According to DFT (PBEsol), MnFeCo6 (Cmmm) (remark: doubtful; without LO-TO splitting) has an ω_max(Γ) of 274 1/cm.
According to PET-OMat-S (machine-learned potential), Fe2Co3Cu3 (No. 115) has a polycrystalline shear modulus in the Voigt-Reuss-Hill approximation of 69.31 GPa, a Hill-averaged Young's modulus of 181.8 GPa, an elastic stiffness coefficient c11 of 203.9 GPa, an elastic stiffness coefficient c12 of 134.8 GPa, an elastic stiffness coefficient c13 of 139.4 GPa and an elastic stiffness coefficient c33 of 214.0 GPa.
According to HSE12, β-As2Te3 (R-3m) has a computed minimum vertical band gap of 0.530 eV. Experimentally, As2Te3 (monoclinic, C2/m) has a band gap of 1.0 eV (0 K).
According to HSE06 hybrid DFT, Bi2GeO5 (Cmc21) (-1.5% biaxial strain in the (001) plane) has a computed minimum vertical band gap of 3.810 eV. Measurements on Bi2GeO5 (orthorhombic, Cmc21) find an optical gap of 3.35 eV (powder, nanostructure, from absorption edge near 370 nm, nanosheet microflowers, UV-vis diffuse reflectance).
According to DFT (PBEsol), FeCo2Ge (No. 123) (+1.6% biaxial strain in the (001) plane) has a total magnetic moment per atom of 1.33 μB/atom. As measured, unstrained FeCo2Ge (Fm-3m) has a saturation moment per atom of 1.39 μB (at 4.2 or 5 K).
According to PET-OMat-S (machine-learned potential), InAlAs2 (No. 156) has an average volume per atom of 26.4 Å3/atom.
At the HSE06 hybrid DFT level, Pb2ZnHgTe4 (No. 10) (at 1.5 GPa) shows a computed Eg of 0.00 eV.
At the DFT (PBEsol) level, TaPtNi2 (No. 123) shows a D(E) averaged from about 0.2 eV below to about 0.2 eV above EF of 1.272 states/eV per atom and a ⟨vF⟩ of 1.898 10⁵ m/s.
According to GW (G0W0 from PBEsol), BeCo2Si (No. 123) has a D(E) averaged from about 0.2 eV below to about 0.2 eV above EF of 0.409 states/eV per atom and a ⟨vF⟩ of 2.195 10⁵ m/s.
According to r2SCAN meta-GGA, Ca2RuPtO6 (No. 12) has an average volume per atom of 11.4 Å3/atom.
According to DFT (PBEsol), Cs4CdZnSn2 (C2/m) has an E_form of -0.20 eV/atom.
At the PET-OMAD-S (machine-learned potential) level, Ti2MoWPt2Al10 (Fmm2) (at 5 GPa) shows an average volume per atom of 14.5 Å3/atom.
According to PBEsol+D3(BJ), HgMg7S6Se2 (No. 156) (remark: doubtful: it includes the strain energy of another functional's geometry) has an E_form of -1.25 eV/atom.
According to SCAN+rVV10, Li2HgSiSe4 (Aem2) (remark: doubtful: it includes the strain energy of another functional's geometry) has a relative energy E_rel (reference: I-42m ordering) of 6.143 meV atom⁻¹.
At the r2SCAN meta-GGA level, magnesium germanium nitride (No. 166) (+1% uniaxial strain along [1-100], other dimensions held) shows a strain energy per atom of 1.386 meV atom⁻¹ and an applied uniaxial stress (σ > 0 for tension) of 4.658 GPa.
According to HSE06+BSE, C2H2Cl4 (No. 14) has an Eb^exc of the direct-exciton ground state of 2.252 eV, an E_opt (first bright exciton) of 4.610 eV and a n at 589 nm including e–h interaction of 1.832.
According to PET-OMat-S+D3(BJ) (machine-learned potential), C16H10HgN4O2 (No. 2) (at 4 GPa) has an average volume per atom of 8.8 Å3/atom. In the lab, C16H10HgN4O2 (P-1) at ambient pressure shows a volume of 10.44 Å³/atom (85 K, diffraction).
According to PET-OMat-S (machine-learned potential), AuSnBi (No. 8) (remark: doubtful) has a lowest zone-centre optic mode frequency (negative when imaginary) of 83.69 1/cm.
According to r2SCAN meta-GGA, Zr2V4Mo2Si3Ge (No. 5) has a D(E) averaged from about 0.4 eV below to about 0.4 eV above EF of 0.876 states/eV per atom.
At the TASK level, Ga2PAs (P3m1) shows a computed minimum vertical band gap of 1.728 eV. As measured, GaP0.5As0.5 (alloy, F-43m) has a smallest direct gap of 2.04 eV (polycrystal, 1e+17 carriers per cm³, 300 K, electroreflectance).
At the r2SCAN meta-GGA level, MnPd4Pt (No. 12) shows a D(E) averaged from about 0.4 eV below to about 0.4 eV above EF of 0.969 states/eV per atom and a largest single-site spin moment (m_max) of 4.135 μB.
According to AM05, Sc3AlO6 (No. 146) (remark: doubtful: it includes the strain energy of another functional's geometry) has an E_form of -3.34 eV/atom.
At the CHGNet 0.3.0+D3(BJ) (machine-learned potential) level, In2Ga5PSb6 (R3m) (+2.4% uniaxial strain along [0001]) (remark: doubtful: it relaxed to a cell whose proportions differ from the given one's by over 8%) shows an average volume per atom of 28.2 Å3/atom.
At the HSE06 hybrid DFT level, β-gallium(III) selenide (+0.5% uniaxial strain along [010]) shows a d_max from Ga to its first coordination shell of 2.472 Å and an avg. transverse strain εT of -0.094 %.
At the HSE06+D3(BJ) level, C13H16Ru (No. 2) (at 2 GPa) shows a computed minimum vertical band gap of 4.342 eV.
According to r2SCAN meta-GGA, TiWCo5RhAl4 (No. 47) (remark: doubtful: it includes the strain energy of another functional's geometry) has an E_form of -0.43 eV/atom.
At the DFT (PBEsol) level, Co4Pt5Cu (No. 123) (+2% biaxial strain in the (001) plane) shows an average volume per atom of 13.2 Å3/atom.
According to MACE-MPA-0+D3(BJ) (machine-learned potential), Al5P3As2 (No. 5) (remark: without LO-TO splitting) has an ω_max(Γ) of 420 1/cm.
At the r2SCAN meta-GGA level, Ba3SrAu2O (C2/m) (+1% uniaxial strain along [010], other dimensions held) shows a D(E) averaged from about 0.2 eV below to about 0.2 eV above EF of 0.745 states/eV per atom, a strain energy per atom of 0.274 meV atom⁻¹ and an applied uniaxial stress (σ > 0 for tension) of 0.472 GPa.
At the SCAN level, Al2TeO6 (No. 162) (+3% biaxial strain in the (11-20) plane) shows an average volume per atom of 9.6 Å3/atom.
At the rVV10 level, FeIn4 (Im-3m) (spins parallel) shows a total magnetic moment per atom of 0.37 μB/atom.
According to r2SCAN meta-GGA, HfAu2 (No. 139) (at 3 GPa) has a D(E) averaged from about 0.2 eV below to about 0.2 eV above EF of 0.474 states/eV per atom and a ⟨vF⟩ of 3.252 10⁵ m/s.